Q: What does N12 give for GeSiO$_{4}$ [Cmmm, No. 65]?
A: The calculated bandgap is 3.6 eV.

Q: What does PBEsol give for SnAs [P63/mmc] (on the lattice of AlAs)?
A: The calculated bandgap is 0.0 eV.

Task: estimate the r2SCAN result for the hafnium tin oxide HfSn$_{2}$O$_{6}$ [P$\bar{3}$1m, No. 162].
Answer: calculated bandgap 3.7 eV

Q: What does LDA give for the strontium palladium fluoride SrPdF$_{6}$ [Fm$\bar{3}$m, No. 225] (biaxial ε$_{∥}$ = +3%, (001) plane)?
A: The calculated bandgap is 2.0 eV.

Task: estimate the HSE06 result for ZnGa2GeN4 [Pmm2] (on the lattice of ZnGa2SnN4).
Answer: calculated bandgap 1.3 eV
In experiments on unstrained ZnGa2GeN4 (alloy, P63mc), the band gap is 3.02 eV.

Q: What does RS-DDH give for CdZnSi$_{2}$SbP$_{3}$ [P1, No. 1] (external pressure of 4 GPa)?
A: The calculated bandgap is 1.4 eV.

Task: estimate the evGW0@r²SCAN result for NaAgF2 [P63/mmc].
Answer: calculated bandgap 4.7 eV

Q: What does PBEsol give for the cadmium zinc oxide CdZn$_{3}$O$_{4}$ [R3m, No. 160] (-2.4% (11$\bar{2}$0) biaxial strain, out-of-plane dimension fixed) (remark: doubtful: the gap is so narrow that the bands may be crossed or inverted)?
A: The calculated bandgap is 0.1 eV.
When CdZn3O4 (alloy, P63mc) is measured, the band gap is 2.46 eV (film, near-band-edge luminescence).

Q: What does HSE06 give for CuPN$_{2}$ [I$\bar{4}$2d, No. 122] (+1.6% [001] uniaxial strain)?
A: The calculated bandgap is 3.5 eV.

Q: What does PBEsol give for TaV$_{3}$S$_{4}$Se$_{4}$ [P3m1, No. 156]?
A: The calculated bandgap is 0.0 eV.

Q: What does PBEsol give for ScNi$_{5}$Al$_{4}$ intermetallic [P4/mmm, No. 123]?
A: The calculated bandgap is 0.0 eV.

Task: estimate the HSE06 result for BaIr2Si2 [I4/mmm].
Answer: calculated bandgap 0.0 eV

Task: estimate the r2SCAN result for In$_{4}$SSe [C2/m, No. 12].
Answer: calculated bandgap 0.0 eV

Task: estimate the HSE06 result for ScTiNi4Al2 [P4/mmm] (on the lattice of ScTiCu4Al2).
Answer: calculated bandgap 0.0 eV

Task: estimate the HSE06 result for CaGe4O9 [C2] (+1% biaxial strain in the (010) plane).
Answer: calculated bandgap 5.1 eV

Task: estimate the revTPSS result for wurtzite aluminum nitride [P6$_{3}$mc, No. 186] (+1% [0001] uniaxial strain).
Answer: calculated bandgap 4.1 eV
When unstrained AlN (wurtzite, P63mc) is measured, the band gap is 6.0 eV (300 K).

Q: What does LDA give for the calcium zirconium phosphide CaZrP [P4/nmm, No. 129]?
A: The calculated bandgap is 0.0 eV.

Q: What does LDA give for In2Al [C2/m] (on the lattice of In2Sn)?
A: The calculated bandgap is 0.0 eV.

Q: What does r²SCAN+SOC give for Mo$_{5}$Ir intermetallic [Cmmm, No. 65]?
A: The calculated bandgap is 0.0 eV.

Q: What does HSE06 give for the magnesium beryllium lead arsenide MgBePb$_{2}$As$_{4}$ [I$\bar{4}$, No. 82]?
A: The calculated bandgap is 0.4 eV.

Q: What does TASK give for silicon ditelluride (SiTe$_{2}$) [I$\bar{4}$2d, No. 122] (+1.6% [001] uniaxial strain)?
A: The calculated bandgap is 2.0 eV.

Q: What does PBEsol give for LaAu$_{2}$Zn$_{2}$ intermetallic [Fmmm, No. 69]?
A: The calculated bandgap is 0.0 eV.

Q: What does TASK give for Al$_{2}$BP$_{3}$ [P3m1, No. 156] (biaxial ε$_{∥}$ = -0.5%, (0001) plane)?
A: The calculated bandgap is 1.7 eV.

Task: estimate the r2SCAN result for EuRhGa intermetallic [P4/nmm, No. 129].
Answer: calculated bandgap 0.0 eV